Computed values

NaAl2S3I (Cm), -0.75% biaxial strain in the (001) plane
functional: DD-r2SCANH
calculated energy band gap: 4.6 eV

AgTaSe3 (Cmcm), on the lattice of AgTaS3
functional: HSE06
calculated energy band gap: 0.0 eV

NbAlO₄ (I4₁md, no. 109)
functional: AM05
calculated energy band gap: 1.9 eV

Au₄NaKRb₂Se₂S₂ (Imm2, no. 44)
functional: rSCAN
calculated energy band gap: 2.0 eV

HgCdS₂ (P3m1, no. 156), +2.4% biaxial strain in the (0001) plane, other dimensions held
functional: HSE06@PBE
calculated energy band gap: 1.1 eV

HgLiI₃ (C2/m, no. 12)
functional: HSE06+D3(BJ)
calculated energy band gap: 2.6 eV

Zr₃HfCl₈ (R3m, no. 160)
functional: rev-vdW-DF2
calculated energy band gap: 0.8 eV

Cu₂NaPSe₄ (I4̄2m, no. 121)
functional: r2SCANh
calculated energy band gap: 1.9 eV

MoWCd₂N₄ (P6̄m2, no. 187)
functional: r²SCAN
calculated energy band gap: 0.0 eV

AuRb₂Cl (Cmcm, no. 63), +2.4% uniaxial strain along [010]
functional: MS2
calculated energy band gap: 0.5 eV

BiSbSe₃ (Pmn2₁, no. 31)
functional: M06
calculated energy band gap: 2.0 eV

MnK₂Cl₄Br₂ (I4/mmm, no. 139)
functional: EV93
calculated energy band gap: 0.9 eV

LaNaSe₂ (R3̄m, no. 166)
functional: r²SCAN
calculated energy band gap: 2.5 eV

InLaAg₂Si (I4mm, no. 107)
functional: TASK
calculated energy band gap: 0.0 eV

RbCsGeCl₄ (I4mm, no. 107)
functional: r²SCAN
calculated energy band gap: 1.8 eV

VHfCN (I-4m2), on the lattice of TiHfCN
functional: HISS
calculated energy band gap: 0.0 eV

B₅PAsSb₃ (R3m, no. 160), +1.5% biaxial strain in the (10-10) plane
functional: B3LYP
calculated energy band gap: 1.6 eV

SrZnGa4 (P6/mmm)
functional: rMS-RPBEl
calculated energy band gap: 0.0 eV

zinc-blende MgTe, +2.25% shear strain between [001] and [110]
functional: r²SCAN
calculated energy band gap: 3.0 eV
expt.: unstrained MgTe (F-43m): band gap = 3.6 eV

AlO (Immm)
functional: HSE06
calculated energy band gap: 2.9 eV

In₂GaNaCl₆ (R3̄, no. 148)
functional: PBEsol
calculated energy band gap: 2.1 eV

Au₂GeSe₃ (Imm2, no. 44)
functional: r2SCAN-L
calculated energy band gap: 0.0 eV

Ba2ZnIn (Fm-3m)
functional: HSE06
calculated energy band gap: 0.0 eV

VTi₂Si₂ (P4/mbm, no. 127), -0.5% uniaxial strain along [110]
functional: HSE06
calculated energy band gap: 0.0 eV